First-principles data

[PBE] MnCdPI (space group P3m1): atomic volume = 24 Å^3/atom
[rev-vdW-DF2] trigonal Ge₂Sb₂Te₅, P = 3 GPa: atomic volume = 28 Å^3/atom
[PET-OMat-S (machine-learned potential)] cubic SrTiO₃, ε_[001] = +1.5%, uniaxial: atomic volume = 12 Å^3/atom; vs lab value: unstrained SrTiO3 (Pm-3m): volume = 11.91 Å³/atom (diffraction)
[PET-MAD-S 1.6 (machine-learned potential)] WTiSiGe (space group Pmm2): atomic volume = 15 Å^3/atom
[PET-OMat-S (machine-learned potential)] AuMnSb (space group I-4m2): atomic volume = 23 Å^3/atom; vs lab value: AuMnSb (F-43m): volume = 21.58 Å³/atom (diffraction)
[PBEsol] AlTiO3 (space group Pm-3m), at 4 GPa: atomic volume = 11 Å^3/atom
[r2SCAN] SiGe (space group I-4m2): atomic volume = 17 Å^3/atom
[PBE+U] LiSrV2F11 (space group I4/m): atomic volume = 11 Å^3/atom
[r2SCAN] B2 NiMn (space group Pm-3m): atomic volume = 12 Å^3/atom; vs lab value: volume = 13.23 Å³/atom (diffraction)
[SevenNet-0 (machine-learned potential)] Sr₂ScNbO₆ (space group P4/mmm): atomic volume = 14 Å^3/atom
[PBEsol] AuCuIn₂Sn₄ (space group P-3m1), (10-10) in-plane biaxial strain of -1.6%: atomic volume = 24 Å^3/atom
[SevenNet-0+D3(BJ) (machine-learned potential)] Cd₂HfSnO₆ (space group C2/m): atomic volume = 13 Å^3/atom
[PET-OMat-S (machine-learned potential)] HfZrAs₃Se (space group P4mm), (110) in-plane biaxial strain of +1%: atomic volume = 20 Å^3/atom
[r2SCAN] Li₂GaAlO₄ (space group C2/m), (001) in-plane biaxial strain of +1%: atomic volume = 9 Å^3/atom
[PET-OMAD-S+D3(BJ) (machine-learned potential)] CuAlCl₄ (space group P2/m): atomic volume = 19 Å^3/atom; vs lab value: CuAlCl4 (Pna21): volume = 25.06 Å³/atom (293 K, diffraction)
[vdW-DF] AlNbO4 (space group P-4m2): atomic volume = 10 Å^3/atom
[PBE] cubic K₂SnCl₆ (space group Fm-3m): atomic volume = 30 Å^3/atom; vs lab value: volume = 27.64 Å³/atom (diffraction)
[PBE] Ba₂YTaS₆ (space group Fm-3m), P = 4 GPa: atomic volume = 25 Å^3/atom
[PBEsol] simple cubic Bi: atomic volume = 33 Å^3/atom; vs lab value: Bi (R-3m): volume = 35.38 Å³/atom (diffraction)
[PET-MAD-S 1.6 (machine-learned potential)] HgMgSeTe (space group R3m): atomic volume = 31 Å^3/atom
[PET-OMAD-S (machine-learned potential)] SeSnO4 (space group Cmmm): atomic volume = 12 Å^3/atom
[PBE] BaCaTiZrO₆ (space group F-43m): atomic volume = 13 Å^3/atom
[PBE] LaNdCuO₄ (space group I4mm): atomic volume = 14 Å^3/atom
[PET-OMat-S+D3(BJ) (machine-learned potential)] Sb₂S₃ (space group R-3m), (0001) in-plane biaxial strain of -1.2%: atomic volume = 24 Å^3/atom; vs lab value: unstrained Sb2S3 (Pnma): volume = 24.30 Å³/atom (diffraction)
[PBEsol] Co₄GeSi₃ (space group R3): atomic volume = 11 Å^3/atom
[SevenNet-l3i5 (machine-learned potential)] AuAg₂AsO₄ (space group I-42m): atomic volume = 15 Å^3/atom
[r2SCAN] BaAlSi (space group P-6m2): atomic volume = 28 Å^3/atom
[rigid-ion Morse (force field)] MgNi₃O₄ (space group R-3m), P = 3 GPa: atomic volume = 9 Å^3/atom
[PET-OMat-S (machine-learned potential)] wolframite-type ScTaO₄, (100) in-plane biaxial strain of +0.8%: atomic volume = 12 Å^3/atom
[PET-MAD-S 1.6 (machine-learned potential)] Ruddlesden–Popper Li₂SrNb₂O₇ (space group Cmcm): atomic volume = 12 Å^3/atom; vs lab value: volume = 11.74 Å³/atom (diffraction)
[PBE] Ga2PSb (space group P3m1): atomic volume = 25 Å^3/atom
[PBEsol] MgZn₂O₃ (space group P3m1): atomic volume = 12 Å^3/atom